{"formula": "YCu₂O₄", "sg": "I4₁/a, #88", "xc": "PBEsol", "a-axis length [Å]": 5.609, "length of lattice vector c [Å]": 9.524}
{"formula": "Fe3O4", "sg": "I41/amd", "xc": "r2SCAN", "a-axis length [Å]": 5.976, "length of lattice vector c [Å]": 8.449}
{"formula": "TlSnGaF₆", "sg": "P3, #143", "case": "Ag replacing Sn (Ag_{Sn}), 1 of 6 replaced", "xc": "r2SCAN", "a-axis length [Å]": 5.675, "length of lattice vector c [Å]": 5.377, "average distance from the impurity site to the 3 nearest atoms [Å]": 2.442, "relative change in mean atomic volume [%]": 1.378}
{"formula": "AgCu₅P", "sg": "P4/mmm, #123", "case": "Te replacing P (Te_{P}), 1 of 4 replaced", "xc": "r2SCAN", "a-axis length [Å]": 3.928, "length of lattice vector c [Å]": 6.254, "average distance from the impurity site to the 8 nearest atoms [Å]": 2.559, "relative change in mean atomic volume [%]": 4.529}
{"formula": "tantala (Ta₂O₅)", "sg": "Pmmn, #59", "case": "As replacing O (As_{O}) (site 1 of 3), doped with 5% arsenic", "xc": "r2SCAN", "a-axis length [Å]": 3.819, "cell parameter along the b axis [Å]": 13.67, "length of lattice vector c [Å]": 3.871, "average distance from the impurity site to the 2 nearest atoms [Å]": 2.409, "relative change in mean atomic volume [%]": 4.513}
{"formula": "Hf₆In₅Sb", "sg": "Cmmm, #65", "xc": "r2SCAN", "a-axis length [Å]": 4.410, "cell parameter along the b axis [Å]": 13.32, "length of lattice vector c [Å]": 8.766}
{"formula": "NbMoAl₆", "sg": "C2/m, #12", "case": "Ta replacing Nb (Ta_{Nb}), 1 of 4 replaced", "xc": "r2SCAN", "a-axis length [Å]": 9.221, "cell parameter along the b axis [Å]": 3.885, "length of lattice vector c [Å]": 7.503, "average distance from the impurity site to the 12 nearest atoms [Å]": 2.809, "relative change in mean atomic volume [%]": -0.068}
{"formula": "TlCu2InCl6", "sg": "R-3", "case": "Al substituting for In, 1 in 4", "xc": "r2SCAN", "a-axis length [Å]": 6.616, "length of lattice vector c [Å]": 21.47, "average distance from the impurity site to the 6 nearest atoms [Å]": 2.348, "relative change in mean atomic volume [%]": -2.083}
{"formula": "Cu₂InGaO₄", "sg": "Imm2, #44", "case": "Ge replacing In (Ge_{In}), 1 of 4 replaced", "xc": "r2SCAN", "a-axis length [Å]": 3.107, "cell parameter along the b axis [Å]": 23.03, "length of lattice vector c [Å]": 5.392, "average distance from the impurity site to the 6 nearest atoms [Å]": 1.974, "relative change in mean atomic volume [%]": -1.657}
{"formula": "CoNiSi₂", "sg": "P2₁, #4", "xc": "r2SCAN", "a-axis length [Å]": 4.410, "cell parameter along the b axis [Å]": 4.416, "length of lattice vector c [Å]": 4.419, "density ρ [g cm⁻³]": 6.706, "mean nearest-neighbour (NN) spacing [Å]": 2.312, "β angle of the conventional unit cell [degrees]": 90.25}
{"formula": "NbNi₂", "sg": "P6₃/mmc, #194", "xc": "r2SCAN", "a-axis length [Å]": 4.762, "length of lattice vector c [Å]": 7.751, "density ρ [g cm⁻³]": 9.177, "mean nearest-neighbour (NN) spacing [Å]": 2.486, "closest atom–atom distance [Å]": 2.356}
{"formula": "Sr2Zn5Ge3", "sg": "Cmm2", "xc": "r2SCAN", "a-axis length [Å]": 6.055, "cell parameter along the b axis [Å]": 6.061, "length of lattice vector c [Å]": 10.87}
{"formula": "Sc₂Se", "sg": "P3̄m1, #164", "xc": "r2SCAN", "a-axis length [Å]": 3.639, "length of lattice vector c [Å]": 5.961}
{"formula": "two-layer pseudowollastonite (calcium metasilicate)", "case": "In replacing Si (In_{Si}) (site 1 of 2), 1 of 6 replaced", "xc": "r2SCAN", "a-axis length [Å]": 11.99, "cell parameter along the b axis [Å]": 6.808, "length of lattice vector c [Å]": 10.69, "average distance from the impurity site to the 4 nearest atoms [Å]": 2.024, "relative change in mean atomic volume [%]": 2.969}
{"formula": "CdAlAsSe", "sg": "R3m", "case": "Hg substituting for Al, 1 in 7", "xc": "r2SCAN", "a-axis length [Å]": 4.138, "length of lattice vector c [Å]": 20.91, "average distance from the impurity site to the 4 nearest atoms [Å]": 2.668, "relative change in mean atomic volume [%]": 1.743}
{"formula": "HfCu₂Al", "sg": "P6₃/mmc, #194", "case": "Si replacing Al (Si_{Al}), 1 of 8 replaced", "xc": "r2SCAN", "a-axis length [Å]": 4.149, "length of lattice vector c [Å]": 7.977, "average distance from the impurity site to the 6 nearest atoms [Å]": 2.483, "relative change in mean atomic volume [%]": -0.596}
{"formula": "KInBr₃", "sg": "P3̄, #147", "case": "Tl replacing In (Tl_{In}) (site 2 of 2), 1 of 8 replaced", "xc": "r2SCAN", "a-axis length [Å]": 8.595, "length of lattice vector c [Å]": 10.88, "average distance from the impurity site to the 4 nearest atoms [Å]": 2.748, "relative change in mean atomic volume [%]": 0.094}
{"formula": "FrK2NbO4", "sg": "I-42m", "xc": "HSE06", "a-axis length [Å]": 6.527, "length of lattice vector c [Å]": 8.405, "density ρ [g cm⁻³]": 4.250, "mean nearest-neighbour (NN) spacing [Å]": 2.227, "closest atom–atom distance [Å]": 1.848}
{"formula": "CrPO₅", "sg": "Cc, #9", "case": "Mo replacing Cr (Mo_{Cr}), 1 of 4 replaced", "xc": "HSE06", "a-axis length [Å]": 7.202, "cell parameter along the b axis [Å]": 7.084, "length of lattice vector c [Å]": 7.275, "average distance from the dopant atom to the nearest neighboring atom [Å]": 1.654, "relative change in mean atomic volume [%]": -1.014}
{"formula": "BiIn3Se6", "sg": "P21/m", "xc": "r2SCAN", "a-axis length [Å]": 11.28, "cell parameter along the b axis [Å]": 4.059, "length of lattice vector c [Å]": 13.35}
{"formula": "tetragonal tungsten(VI) oxide", "sg": "P4/ncc, #130", "measured": "a = 5.288, c = 7.863 Å (diffraction)", "xc": "PBEsol", "a-axis length [Å]": 5.249, "length of lattice vector c [Å]": 7.871}
{"formula": "HgZnC₄N₄S₄", "sg": "P1, #1", "case": "As replacing S (As_{S}), 1 of 8 replaced", "xc": "r2SCAN", "a-axis length [Å]": 4.728, "cell parameter along the b axis [Å]": 8.265, "length of lattice vector c [Å]": 8.168, "average distance from the dopant atom to the nearest neighboring atom [Å]": 1.881, "relative change in mean atomic volume [%]": 3.072}
{"formula": "Ba₂Mg₁₇", "sg": "R3̄m, #166", "case": "Ca replacing Ba (Ca_{Ba}), 1 of 4 replaced", "xc": "r2SCAN", "a-axis length [Å]": 10.58, "length of lattice vector c [Å]": 15.46, "average distance from the impurity site to the 19 nearest atoms [Å]": 3.859, "relative change in mean atomic volume [%]": -1.526}
{"formula": "BaAgPb", "sg": "Cmcm, #63", "xc": "PBEsol", "a-axis length [Å]": 4.922, "cell parameter along the b axis [Å]": 8.587, "length of lattice vector c [Å]": 9.032, "density ρ [g cm⁻³]": 7.872, "mean nearest-neighbour (NN) spacing [Å]": 3.111, "average distance between Ag and its 3 nearest neighbours [Å]": 2.852}